Calculated properties

SiH4 [I-43m], -2.4% biaxial strain in the (111) plane, other dimensions held | MACE-MPA-0+D3(BJ) (machine-learned potential) | elastic strain energy: 1.150 meV/atom | mean in-plane stress (negative in compression): -0.680 GPa
C$_{18}$H$_{12}$ClN$_3$O$_3$ [P$\bar{1}$, No. 2], at 2 gigapascals | HSE06+D3(BJ) (remark: doubtful: the cell isn't fully relaxed) | calculated E$_{gap}$: 3.01 eV
Rb$_2$SrCdAs$_2$ [P$\bar{4}$m2, No. 115] | PET-OMAD-S (machine-learned potential) | lowest ω$_{opt}$(Γ) (< 0 if imaginary): 55.16 1/cm
Hf$_2$Ir$_2$CoNiAl$_2$ [P$\bar{4}$m2, No. 115] | DFT-r2SCAN | a-axis lattice constant: 4.368 Å | c: 6.200 Å | mass density: 12.81 g/cc | mean nearest-neighbor separation: 2.674 Å | shortest Ni–neighbor distance in the first coordination shell: 2.676 Å | distance from nickel to the furthest atom in its first coordination sphere: 2.686 Å
AgFe$_2$SbTe$_4$ [Aem2, No. 39], +2.4% (001) biaxial strain | DFT-HSE06 | magnetization M: 0.00 μB/atom
MgGa2SSe3 [P1] | DFT-PBEsol | calculated E$_{gap}$: 1.97 eV
MgNi$_2$Te$_3$ [P6$_3$22, No. 182], -1.6% (0001) biaxial strain | DFT-r2SCAN | near-Fermi-level density of states (DOS, window half-width ≈ 0.4 eV): 0.582 states/eV per atom | elastic strain energy: 3.649 meV/atom | mean in-plane stress (negative in compression): -1.649 GPa
K$_3$ClBr$_2$ [P$\bar{3}$m1, No. 164] | SOGGA11-X | calculated direct band gap: 7.013 eV
CrNi$_3$ [R$\bar{3}$m, No. 166] | DFT-PBEsol | magnetization M: 0.51 μB/atom
LiClF [I4/mmm, No. 139] | DFT-HSE06 | calculated direct band gap: 3.025 eV
Na5HF4 [C2/m], +1% biaxial strain in the (010) plane | DFT (LDA) | calculated E$_{gap}$: 3.73 eV
PtSn$_4$ [Ccce, No. 68] | DFT-PBEsol | volume per atom: 23.4 Å³/atom [experiment: volume = 23.39 Å³/atom (diffraction)]